- SnPbSSe (Pm, No. 6): B3PW91 calculated smallest direct gap 1.770 eV
- In2YAlN4 (Pm): r2SCAN+rVV10 calculated smallest direct gap 1.037 eV
- BaCaHf2O6 (Pm, No. 6): hybrid DFT (HSE06) calculated smallest direct gap 5.428 eV
- BeCd2Te3 (P3m1, No. 156): LAK calculated smallest direct gap 1.530 eV
- CsMnI3 (P63/mmc, No. 194): DFT (PBE) calculated smallest direct gap 1.885 eV
- MoSSe, two-dimensional structure, biaxial in-plane strain ε = -2%: PBE+SOC calculated smallest direct gap 1.823 eV
- rhombohedral BiAlO3, ε_biax = -2.25% in the (0001) plane: DFT (r2SCAN) calculated smallest direct gap 3.404 eV
- scheelite-type AgReO4, ε_biax = +3.6% in the (100) plane: HSE06@PBE calculated smallest direct gap 4.025 eV
- Pb6S3SeTe2 (P2/m, No. 10), (001) in-plane biaxial strain of +3%, no out-of-plane cell relaxation: DFT (PBE) calculated smallest direct gap 0.420 eV
- h-BN (P63/mmc), +1.6% uniaxial strain along [11-20]: GFN1-xTB (tight binding) calculated smallest direct gap 3.303 eV; vs experimental value: BN (hexagonal (layered), P63/mmc): smallest direct gap 6.42 eV (film, 300 K, photocurrent excitation spectroscopy)
- TaVO5 (Cm): DFT-LDA calculated smallest direct gap 1.782 eV
- Sb4Se3Te3, two-dimensional structure: rSCAN calculated smallest direct gap 0.704 eV